DFT results

## Li2MnO2 in P-3m1, #164, N atom occupying an O lattice site, 16.7% N
DFT-PBEsol results
total magnetic moment per cell: 14 μB

## K2TlBi3S6 in C2/m, #12
DFT-r2SCAN results
mean bond length at the Tl site for 6-fold coordination: 3.208 Å
mean bond length at the K site for 6-fold coordination: 3.195 Å

## alpha-alumina, (0001) surface, 4.3 Å film
r2SCAN+D4 results
remark: doubtful: it includes the strain energy of another functional's geometry
γ_surf: 2.2 J/m²
experimental value: Al2O3 (R-3c): mean surface energy = 1 J/m² (from equilibrium with liquid nickel, sessile drop)

## CdZn3O4 in Cm
PBE0@PBE results
calculated direct band gap: 2.668 eV
experimental value: CdZn3O4 (alloy, P63mc): band gap = 2.46 eV (film, near-band-edge luminescence)